mBEEF run on MoSnTe4 [No. 36], on the lattice of ZrSnTe4 finished: DOS within ~0.4 eV of EF = 0.387 states/eV per atom, spin polarization around the Fermi energy = 4.24 %, largest single-site spin moment (m_max) = 1.238 μB
r2SCAN-L run on MnTe [No. 129], on the lattice of CoTe finished: net magnetization = 1.16 μB per atom
DFT (PBEsol) run on Cu4ZnGa3 [No. 166] finished: mean atomic volume = 13.0 Å³ per atom
r2SCAN+D3(BJ) run on Ga7AlTe2Se6 [No. 156], +2% uniaxial strain along [1-100], other dimensions held finished: nearest-neighbor distance averaged over all atoms = 2.480 Å, d_min(Te–first shell) = 2.608 Å, first-shell Te bond distance (max.) = 2.615 Å
hybrid DFT (HSE06) run on MgP2O6 [No. 162], on the lattice of MgAs2O6 finished: theoretical Eg = 5.81 eV
DFT (r2SCAN) run on K3NbO8 [No. 121] finished: unit-cell edge length a = 6.815 Å, unit-cell edge length c = 7.752 Å, ρ_calc = 3.119 g/cc, nearest-neighbor distance averaged over all atoms = 1.831 Å [observed: a = 6.803 Å (powder X-ray diffraction)]
DFT (r2SCAN) run on Hg4ZnSeTe4 [No. 8] finished: bulk modulus K = 43 GPa
DFT (PBEsol) run on Fe3Cu5 [No. 10] (remark: doubtful: the cells may be in different spin or electronic states, so their differences needn't come from the stated change) finished: mean atomic volume = 11.4 Å³ per atom
mBEEF run on BaSrNiSbO6 [No. 216] finished: mean atomic volume = 12.6 Å³ per atom
DFT (r2SCAN) run on La4PTe2Se [No. 10] finished: average Se-site bond length (6 nearest neighbors) = 3.060 Å
HSE12 run on KAgO2 [Pmmm] finished: theoretical minimum direct energy gap = 3.345 eV, harmonic average of the effective mass of holes over crystal directions = 1.660 m0
DFT (LDA) run on LaNiO2 [No. 123], +2.4% uniaxial strain along [001] finished: theoretical Eg = 0.00 eV
DFT (PBEsol) run on GaAlN2 [No. 8], -0.75% biaxial strain in the (100) plane finished: harmonic average of the effective mass of holes over crystal directions = 0.636 m0, strain energy Es = 1.770 meV/atom, mean in-plane stress σ∥ (positive = tensile) = -3.392 GPa
DFT (r2SCAN) run on Ag8Ni [No. 139], -1.5% biaxial strain in the (001) plane finished: mean atomic volume = 16.4 Å³ per atom
DFT (PBEsol) run on HgCdZnSe3 [No. 44] finished: mean atomic volume = 26.4 Å³ per atom
DD-PBE0 run on Al2SbP [No. 122], at 2 GPa finished: theoretical minimum direct energy gap = 1.221 eV, median optical transition energy E_med = 4.779 eV
BEEF-vdW run on HfSb [R3m] (remark: doubtful: it includes the strain energy of another functional's geometry) finished: ΔEf = -0.31 eV atom⁻¹
PET-OMat-S (machine-learned potential) run on α-IrSn4 finished: mean atomic volume = 24.0 Å³ per atom [observed: IrSn4 (I41/acd): volume = 22.66 Å³/atom (diffraction)]
DFT (r2SCAN) run on Ca3Y [No. 65], at 2 GPa finished: DOS within ~0.2 eV of EF = 1.583 states/eV per atom, mean Fermi speed = 1.850 10⁵ m/s
LAK run on SrGaTaS5 [C2/c] (remark: doubtful: it includes the strain energy of another functional's geometry) finished: ΔEf = -1.37 eV atom⁻¹
hybrid DFT (HSE06) run on PtCu5Al4 [No. 156] finished: theoretical Eg = 0.00 eV
r2SCAN+rVV10 run on TaFeNi2 [No. 123] finished: DOS within ~0.2 eV of EF = 0.428 states/eV per atom, mean Fermi speed = 2.567 10⁵ m/s, spin polarization around the Fermi energy = -88.93 %, largest single-site spin moment (m_max) = 1.467 μB
HSE06+D3 run on BiS2 [No. 12] finished: average Bi-site bond length (3 nearest neighbors) = 2.722 Å
MVS run on K2CdGe [No. 63] finished: electron effective mass = 0.57 m0
DFT (LDA) run on PdTa2Se6 [No. 12] finished: DOS within ~0.2 eV of EF = 0.515 states/eV per atom
DFT (PBEsol) run on Hf3Pt [No. 63] finished: mean atomic volume = 20.0 Å³ per atom
rev-vdW-DF2 run on TiSnPtTe6 [No. 8], -2.4% biaxial strain in the (010) plane finished: DOS within ~0.2 eV of EF = 0.378 states/eV per atom, strain energy Es = 5.998 meV/atom, mean in-plane stress σ∥ (positive = tensile) = -1.608 GPa
DFT (r2SCAN) run on TaTi2W3Al2 [No. 5] finished: average Ti-site bond length (14 nearest neighbors) = 2.938 Å
PBEsol+D3 run on Sr4SeTe3 [No. 65], +2.4% uniaxial strain along [100], other dimensions held finished: harmonic average of the effective mass of holes over crystal directions = 0.378 m0
mTASK run on TaFe [No. 221], spins up-up-down-down finished: DOS within ~0.4 eV of EF = 0.849 states/eV per atom, largest single-site spin moment (m_max) = 2.190 μB
DFT (PBEsol) run on Mg2Pb3S3Se2 [No. 44], +2% biaxial strain in the (001) plane, other dimensions held finished: electron effective mass = 0.24 m0
SevenNet-0 (machine-learned potential) run on HfZr3SiO10 [No. 160] (remark: without LO-TO splitting) finished: highest Γ-point phonon frequency = 734 cm⁻¹